rhombohedral BTO (space group R3m) by rigid-ion Morse (force field) (remark: doubtful) => volume per atom 12.8 Å³ per atom; vs experimental value: volume 12.84 Å³/atom (diffraction)
Cs2MgCdAsP (space group I212121) by PET-MAD-S 1.6 (machine-learned potential) => volume per atom 30.2 Å³ per atom
hexagonal BeO (beryllia) (space group P63/m), at 6 gigapascals by SG4 => volume per atom 7.9 Å³ per atom; vs experimental value: BeO (P63mc) at ambient pressure: volume 6.90 Å³/atom (diffraction)
CsNaZnO2 (space group C2/c) by HSE => volume per atom 16.7 Å³ per atom
MnP-type PtGe (space group Pnma), +1.5% biaxial strain in the (001) plane by r²SCAN+D3(BJ)-ATM => volume per atom 16.5 Å³ per atom; vs experimental value: unstrained PtGe (Pnma): volume 16.14 Å³/atom (diffraction)
tetragonal MnFr2I2Cl4 (space group I4/mmm) by GGA-PBEsol => volume per atom 32.3 Å³ per atom
trigonal Hf2ZrSSe5 (space group P3m1) by rVV10 => volume per atom 25.4 Å³ per atom
tetragonal Pt (platinum) (space group I4/mmm) by GFN1-xTB (tight binding) => volume per atom 17.4 Å³ per atom; vs experimental value: Pt (Fm-3m): volume 15.08 Å³/atom (diffraction)
rhombohedral Zn3SnSe2Te2 (space group R3m) by r²SCAN+rVV10 => volume per atom 27.6 Å³ per atom
rhombohedral PbSi4C5 (space group R3m) by GGA-PBEsol => volume per atom 11.7 Å³ per atom
orthorhombic Sn2InPtBa (space group Imm2), under biaxial strain of +0.8% in the (001) plane by r²SCAN => volume per atom 27.3 Å³ per atom
In3AlPAs3 (space group R3m) by r²SCAN+D4 => volume per atom 26.1 Å³ per atom
orthorhombic ordered InAs0.5Sb0.5 (space group Pmm2) by DFT-LDA => volume per atom 30.3 Å³ per atom
orthorhombic ordered VGe0.5Si1.5 (space group Amm2) by r²SCAN => volume per atom 13.0 Å³ per atom
AlGaTeSe2 (space group Cm) by DFT-LDA => volume per atom 24.4 Å³ per atom
orthorhombic ordered Mg0.75Zn0.25O (space group Pmmm), under biaxial strain of +1.2% in the (001) plane by PET-OMAD-S (machine-learned potential) => volume per atom 9.6 Å³ per atom
orthorhombic ZnBa2Ge (space group Amm2) by r²SCAN => volume per atom 34.4 Å³ per atom
tetragonal GaFe2 (space group I4/mcm) by GGA-PBEsol => volume per atom 12.5 Å³ per atom
1T-niobium ditelluride by vdW-DF-cx => volume per atom 25.7 Å³ per atom; vs experimental value: NbTe2 (C2/m): volume 26.20 Å³/atom (diffraction)
rhombohedral GaInNAs (space group R3m), under biaxial strain of -1% in the (0001) plane by DFT-LDA => volume per atom 18.3 Å³ per atom
TiIrPtCo (space group Pmmm) by optB88-vdW => volume per atom 13.8 Å³ per atom
trigonal Hg3SSe2 (space group P3m1), -0.8% axial strain in the [11-20] direction by Stillinger-Weber (force field) => volume per atom 27.0 Å³ per atom
Zn2Hg2SeTe3 (space group P3m1) by GGA-PBEsol => volume per atom 29.8 Å³ per atom
cubic GaPd2Mn (space group Fm-3m) by DFT-LDA => volume per atom 13.7 Å³ per atom